DFT results

crystal	symmetry	case	expt.	theory	result
bct elemental tin	I4/mmm	-	volume = 29.51 Å³/atom (diffraction)	GGA-PBE	cell volume per atom 28 Å^3/atom
MoSeTe	P63mc	-	-	rev-vdW-DF2	formation enthalpy -0.4 eV per atom
InAl2P3	P3m1	neutral indium-on-phosphorus antisite (In_P) (next to 3 Al and 1 In), periodic cell with 24 atoms	-	GGA-PBE	avg. 1NN radial relaxation around the defect (+ outward, − inward) 0.210 angstrom; maximum change in position of a host atom 0.218 angstrom
delta′-niobium mononitride(10-10) surface	-	d_slab = 5.1 Å	NbN (phase not stated): work function = 3.92 eV	GGA-PBE	work function 3.4 eV
2H-tungsten telluride	P63/mmc	2D sheet, N = 2 layers	-	rev-vdW-DF2	E_vac − E_VBM 4.9 eV
CoCu	R-3m	aluminum substituting for cobalt (Al_Co), Al doping level: 25%	-	SCAN	mean density of states in a window of roughly ±0.4 eV centred on EF 0.387 states/eV per atom; DOS spin polarization near EF -26.55 %; M_tot per cell 4.057 Bohr magnetons; maximum local spin moment 1.498 Bohr magnetons
Nb2AsP	Pc	(010) surface, 14.3 Å film	-	GGA-PBE	E_vac − E_VBM 4.0 eV
Al2PAs	P-4m2	Ti substituting for Al (next to 4 P), 1 in 16	-	r²SCAN	M_tot per cell 1 Bohr magnetons; maximum local spin moment 0.749 Bohr magnetons